Calculated properties

- tetragonal MgPt2SrZn (I-4m2): optPBE-vdW electronic density of states near the Fermi level (within about 0.2 eV) 0.362 states/eV per atom
- rhombohedral Ga3InP3Sb (R3m): TM (remark: doubtful: it includes the strain energy of another functional's geometry) formation enthalpy -0.14 eV atom⁻¹
- triclinic Ga3Sb3Se2Te4 (P-1), on the lattice of Ga3Bi3Te4Se2: DFT (PBEsol) (remark: without LO-TO splitting) highest phonon wavenumber at q = 0 (without LO–TO splitting) 138 cm-1
- orthorhombic AsGeSe (Pnna), +2.25% uniaxial strain along [010], other dimensions held: r2SCAN+D3(BJ) (remark: without LO-TO splitting) highest phonon wavenumber at q = 0 (without LO–TO splitting) 319 cm-1
- monoclinic AsSb3Si2Zn2 (C2): B1WC (remark: doubtful: the k-points may have missed a band edge, or a crossing of bands) calculated bandgap energy 1.25 eV
- alpha-cristobalite O2Si (P4_12_12): DFT (PBEsol) incompressibility 14 GPa; vs experiment: bulk modulus 11.5 GPa (single crystal, X-ray diffraction under pressure)
- monoclinic C3GeSi3Sn (Cm), +0.5% biaxial strain in the (010) plane: HSE06 hybrid DFT calculated bandgap energy 0.63 eV
- hexagonal Al9Co2Sr (P6/mmm): DFT (PBEsol) lowest optical phonon frequency at Γ (imaginary shown as negative) 72.48 cm-1